Formula	Space group	Functional	Remark	Result	experiment
PdZr2Se6	C2/m	r²SCAN+rVV10	-	plasma energy 2.25 eV; Fermi velocity v<sub>F</sub> (rms) 3.55 ×10⁵ m/s; ρλ 37.1 ×10⁻¹⁶ Ω m²; ω<sub>p</sub>,min 0.38 eV; maximum plasma frequency 3.32 eV; figure of merit ρλ along the optimal transport axis 18.1 ×10⁻¹⁶ Ω m²	-
Y5Cu4Al	P4/mmm	r²SCAN	-	heat of formation -0.27 eV/atom	-
tetragonal Ba<sub>2</sub>MgCu<sub>3</sub>As<sub>4</sub>	P-4m2	r²SCAN	-	EFG tensor eigenvalue V<sub>zz</sub> for Ba 3.38 ×10²¹ V/m²; EFG asymmetry (Ba) 0.49; magnitude of the Ba quadrupole coupling constant 19.3 MHz; max. NQR freq. (Ba) 10.0 MHz; EFG tensor eigenvalue V<sub>zz</sub> for Mg 0.11 ×10²¹ V/m²; EFG asymmetry (Mg) 0.00	-
rhombohedral Hf<sub>2</sub>Rh<sub>3</sub>Sn<sub>2</sub>	R3m	r²SCAN	-	Hf 5d projected DOS at the Fermi level (states/eV per Hf atom) 0.42; Rh 4d projected DOS at the Fermi level (states/eV per Rh atom) 0.50; Sn 5s projected DOS at the Fermi level (states/eV per Sn atom) 0.016; Sn 5p projected DOS at the Fermi level (states/eV per Sn atom) 0.34	-
orthorhombic Ca<sub>4</sub>PdAl<sub>3</sub>	Pmm2	r²SCAN	-	DOS at the Fermi level 0.52 per eV per atom	-
Sc3TeCl7	P3m1	r²SCAN+rVV10	-	in-plane (ab) electron effective mass 1.5 m_0	-
tetragonal SrRhCuSb<sub>2</sub>	P4/nmm	r²SCAN	-	λ at the reflectance dip 510 nm; dip reflectance 25 %	-
monoclinic BaSr<sub>3</sub>Np<sub>2</sub>N<sub>6</sub>	C2/m	HSE	-	calculated direct band gap 1.59 eV	-
monoclinic La<sub>2</sub>Rh<sub>2</sub>Ga	C2/c	r²SCAN	-	worst-axis ρ<sub>0λ</sub> 35.5 ×10⁻¹⁶ Ω m²	-
tetragonal Cs<sub>2</sub>NiO<sub>2</sub>	I4/mmm	r²SCAN+U+rVV10	-	band-gap shift per unit pressure -21.7 meV/GPa; calculated ∂E<sub>g</sub>/∂(ln V) 0.62 eV; calculated hydrostatic deformation potential of the lowest direct gap (dE/d ln V) 0.42 eV; fractional change in magnetic moment per fractional change in volume 0.08; bulk modulus −V(∂P/∂V) 28.6 GPa	-
hexagonal Y<sub>2</sub>Rh<sub>3</sub>Sb	P6<sub>3</sub>/mmc	r²SCAN	-	λ at the reflectance dip 740 nm; dip reflectance 54 %	-
tetragonal Cr<sub>3</sub>RuRh<sub>4</sub>	I4/mmm	r²SCAN	-	mean atoms-in-molecules (AIM) basin volume for Cr 10.2 Å3; mean atoms-in-molecules (AIM) basin volume for Ru 14.7 Å3; mean atoms-in-molecules (AIM) basin volume for Rh 15.9 Å3	-
orthorhombic Sr<sub>2</sub>TcO<sub>3</sub>N	Cmcm	HSE	-	calculated direct band gap 1.04 eV	-
triclinic C<sub>9</sub>H<sub>12</sub>BIO<sub>5</sub>	P-1	HSE	-	calculated VBM–CBM gap 4.34 eV	-
ScPtCu	Cmcm	r²SCAN	-	calculated band gap including spin-orbit coupling 0.00 eV	-
monoclinic C<sub>9</sub>H<sub>7</sub>ClN<sub>2</sub>S<sub>2</sub>	P2<sub>1</sub>	r²SCAN+rVV10	-	bulk modulus K 11 GPa	-
trigonal Li3LuP2	P-3m1	r²SCAN	-	Lu 5d orbital occupancy per atom 2.0; Lu 4f orbital occupancy per atom 14; barycentre of the filled part of the Lu 4f band referenced to the valence band edge E<sub>v</sub> -5.04 eV; P 3p orbital occupancy per atom 4.5; barycentre of the filled part of the P 3p band referenced to the valence band edge E<sub>v</sub> -2.60 eV	-
orthorhombic terbium(III) sulfide (Tb<sub>2</sub>S<sub>3</sub>)	Pnma	r²SCAN	-	average partial charge on terbium by Bader partitioning 1.95 e; average partial charge on sulfur by Bader partitioning -1.30 e	-
monoclinic B<sub>2</sub>TeO<sub>5</sub>	C2/c	r²SCAN+rVV10	-	B 2p orbital occupancy per atom 1.1; barycentre of the filled part of the B 2p band referenced to the valence band edge E<sub>v</sub> -4.81 eV; Te 5s orbital occupancy per atom 1.5; barycentre of the filled part of the Te 5s band referenced to the valence band edge E<sub>v</sub> -8.22 eV; Te 5p orbital occupancy per atom 1.8; barycentre of the filled part of the Te 5p band referenced to the valence band edge E<sub>v</sub> -4.58 eV	-
trigonal Hg<sub>3</sub>NbF<sub>6</sub>	P-31m	r²SCAN+rVV10	-	heat of formation -2.34 eV/atom	-
GdCoTeO6	P-31c	r²SCAN+U	-	absolute local spin moment on Gd including SOC 6.85 μ_B; total spin magnetization with SOC 6.97 μB per formula unit	-
EuCuScSeS2	Cmcm	HSE	-	calculated VBM–CBM gap 1.25 eV	-
C13H10BrN3O3	P-1	r²SCAN+rVV10	-	mean atoms-in-molecules (AIM) basin volume for C 8.8 Å3; mean atoms-in-molecules (AIM) basin volume for H 5.4 Å3; mean atoms-in-molecules (AIM) basin volume for O 16.5 Å3; mean atoms-in-molecules (AIM) basin volume for N 14.1 Å3; mean atoms-in-molecules (AIM) basin volume for Br 32.8 Å3	-
rhombohedral SmHCl<sub>2</sub>	R3m	r²SCAN+rVV10	4f levels left out	calculated direct band gap 4.64 eV	-
cubic Hf<sub>3</sub>NiAl<sub>2</sub>N	Fd-3m	r²SCAN	-	imaginary part of the dielectric constant due to interband transitions at 3 eV 9.7; imaginary part of the dielectric constant due to interband transitions at 5 eV 8.2	-
monoclinic Pd<sub>5</sub>Pt	C2/m	r²SCAN	-	Pd 4d orbital occupancy per atom 9.2; palladium 4d band centre (filled states only, Fermi level at zero) -2.67 eV; Pt 5d orbital occupancy per atom 8.9; platinum 5d band centre (filled states only, Fermi level at zero) -3.02 eV	-
MgTi2In3	P4/mmm	r²SCAN	-	reflectance at 450 nm 57 %; reflectance at 550 nm 55 %; reflectance at 633 nm 56 %; reflectance at 650 nm 55 %	-
aragonite calcium carbonate	Pnma	r²SCAN	-	band-gap shift per unit pressure -2.1 meV/GPa; calculated ∂E<sub>g</sub>/∂(ln V) 0.16 eV; calculated hydrostatic deformation potential of the lowest direct gap (dE/d ln V) 0.13 eV; bulk modulus −V(∂P/∂V) 75.2 GPa	bulk modulus = 66.5 GPa (high-pressure X-ray diffraction)
orthorhombic BaTi<sub>3</sub>Bi<sub>4</sub>	Fmmm	r²SCAN+rVV10	-	plasma energy 2.31 eV; Fermi velocity v<sub>F</sub> (rms) 4.03 ×10⁵ m/s; ρλ 37.2 ×10⁻¹⁶ Ω m²; ω<sub>p</sub>,min 0.49 eV; maximum plasma frequency 2.83 eV; figure of merit ρλ along the optimal transport axis 25.1 ×10⁻¹⁶ Ω m²	-
tetragonal ordered Hg<sub>0.75</sub>Zn<sub>0.25</sub>Te	I-42m	r²SCAN+rVV10	-	DOS at the Fermi level (SOC included) 0.00 per eV per atom	-
Zr2As	Pnma	r²SCAN	-	plasma energy 2.54 eV; Fermi velocity v<sub>F</sub> (rms) 2.58 ×10⁵ m/s; ρλ 21.1 ×10⁻¹⁶ Ω m²; ω<sub>p</sub>,min 2.17 eV; maximum plasma frequency 3.04 eV; figure of merit ρλ along the optimal transport axis 15.2 ×10⁻¹⁶ Ω m²	-
D019 MoCo3	P63/mmc	r²SCAN	-	average partial charge on molybdenum by Bader partitioning 0.65 e; average partial charge on cobalt by Bader partitioning -0.22 e	-